Computed values

Task: estimate the PBEsol result for Au2 Ce1 In1 (space group Fm$\bar{3}$m, #225).
Answer: volume 21 Å³ per atom
In the lab, Au2 Ce1 In1 (Fm-3m) shows a volume of 22.28 Å³/atom (diffraction).

Task: estimate the r2SCAN result for alpha-MnAs (space group P63/mmc).
Answer: volume 17 Å³ per atom
As measured, MnAs (Pnma) has a volume of 16.73 Å³/atom (diffraction).

Q: What does HSEsol give for B1 MgTe?
A: The volume is 26 Å³ per atom.
In the lab, MgTe (P63mc) shows a volume of 33.00 Å³/atom (diffraction).

Task: estimate the r2SCAN result for MnPt4Cu3 (space group R-3m).
Answer: volume 14 Å³ per atom

Q: What does r2SCAN give for Cu6 O8 Zn1 (space group Fm$\bar{3}$m, #225)?
A: The volume is 12 Å³ per atom.

Task: estimate the HSE06+D3 result for Bi1 F3 O4 S1 (space group P2$_{1}$2$_{1}$2$_{1}$, #19).
Answer: volume 14 Å³ per atom

Q: What does r2SCAN give for NdCu3S3 (space group P-31m)?
A: The volume is 18 Å³ per atom.

Q: What does r2SCAN+rVV10 give for Cs3 O8 Sc1 V2 (space group P$\bar{3}$m1, #164)?
A: The volume is 18 Å³ per atom.

Task: estimate the r2SCAN result for Sc26HfN27 (space group Fm-3m) (no spin).
Answer: volume 11 Å³ per atom

Q: What does r2SCAN+rVV10 give for Mg1 O6 Sr2 Te1 (space group C2/m, #12)?
A: The volume is 12 Å³ per atom.

Task: estimate the r2SCAN result for LiZr15Nb3C15 (space group C2/m) (no spin).
Answer: volume 14 Å³ per atom

Task: estimate the r2SCAN+rVV10 result for B3 Pd7 (space group P6$_{3}$mc, #186).
Answer: volume 12 Å³ per atom

Task: estimate the r2SCAN+rVV10 result for Sr4Bi2Te (space group I-42d).
Answer: volume 36 Å³ per atom

Task: estimate the r2SCAN+rVV10 result for As1 Ga1 S1 Zn1 (space group Pmm2, #25).
Answer: volume 21 Å³ per atom

Task: estimate the r2SCAN+rVV10 result for MgHgS2 (space group I-42d).
Answer: volume 24 Å³ per atom

Q: What does r2SCAN+U give for LiMnTiO4 (space group C2/c)?
A: The volume is 11 Å³ per atom.

Task: estimate the r2SCAN+U+rVV10 result for Mg1 O10 V5 (space group P1, #1).
Answer: volume 11 Å³ per atom

Task: estimate the r2SCAN result for Ba1 Ge7 N10 (space group Pc, #7).
Answer: volume 14 Å³ per atom

Task: estimate the r2SCAN+rVV10 result for Bi2 In5 Sb1 (space group Fmmm, #69) (spin-restricted).
Answer: volume 28 Å³ per atom

Task: estimate the r2SCAN+rVV10 result for Cs2(SH)I (space group P21/m).
Answer: volume 34 Å³ per atom

Task: estimate the r2SCAN+rVV10 result for Cu1 Na2 Sb1 (space group Cmcm, #63).
Answer: volume 24 Å³ per atom

Q: What does r2SCAN give for G-phase Ti$_{6}$Ni$_{16}$Ge$_{7}$?
A: The volume is 12 Å³ per atom.

Task: estimate the HSEsol result for Bi1 Cu8 Ge4 Mg4 Te15 (space group Cm, #8).
Answer: volume 28 Å³ per atom

Task: estimate the r2SCAN0 result for BaSr7Sn8F48 (space group Fm-3m).
Answer: volume 21 Å³ per atom